At the HSE06 level, BBe₂CN (R3m) shows a volume of 7 Å³/atom.

According to r2SCAN+rVV10, Mg3Fe2O4(OH)4 (P-3m1) has a volume of 9 Å³/atom.

At the r2SCAN+rVV10 level, Bi2O2S (Pnma) shows a volume of 18 Å³/atom.

At the r2SCAN level, Mn3BiN (P-4m2) shows a volume of 16 Å³/atom.

According to r2SCAN, NaCuHfS3 (Cmcm) has a volume of 19 Å³/atom.

At the HSE06 level, BaCuSe₂TeY (Cmcm) shows a volume of 29 Å³/atom.

At the PBE level, OsPd₂Sc₆ (P6̄2m) shows a volume of 21 Å³/atom.

According to r2SCAN, LiCrO2 (I41/amd) has a volume of 8 Å³/atom. Experiment gives LiCrO2 (R-3m) a volume of 8.76 Å³/atom (diffraction).

At the r2SCAN level, BeSSiZr₂ (P6̄m2) shows a volume of 16 Å³/atom.

According to r2SCAN+rVV10, cesium tetraiodoaluminate (CsAlI₄) (P6₃mc) has a volume of 50 Å³/atom.

According to r2SCAN, LiYTe2 (I41/amd) has a volume of 29 Å³/atom.

According to r2SCAN+rVV10, AuHgIS (Pccm) has a volume of 33 Å³/atom.

According to r2SCAN, MoNaO₆Si₂ (P1̄) has a volume of 11 Å³/atom.

According to r2SCAN+U, B₂F₂FeO₃ (P2/c) has a volume of 10 Å³/atom.

According to r2SCAN, simple cubic barium bismuthate has a volume of 17 Å³/atom. In the lab, BaBiO3 (C2/m) shows a volume of 16.35 Å³/atom (diffraction).

At the PBE level, LuOs₂Si₂ (I4/mmm) shows a volume of 17 Å³/atom.

According to PBE, GeHg₂Te₄ (I4̄2m) has a volume of 36 Å³/atom.

At the r2SCAN+U level, Mn₃O₈ (R3̄m) shows a volume of 11 Å³/atom.

At the r2SCAN level, Be₃CrN₄ (Pmn2₁) shows a volume of 8 Å³/atom.

At the r2SCAN+rVV10 level, AuRbSe₂ (P2/m) shows a volume of 30 Å³/atom.

According to r2SCANh, CaH₅Y (P4/mmm) has a volume of 10 Å³/atom.

According to r2SCAN+rVV10, CoVOF6 (P1) has a volume of 13 Å³/atom.

According to r2SCAN, CGe₃Hf₂Ta₃ (P6₃/mcm) has a volume of 16 Å³/atom.

According to r2SCAN+rVV10, Br₆Cr₂CsRb (P4/mmm) has a volume of 29 Å³/atom.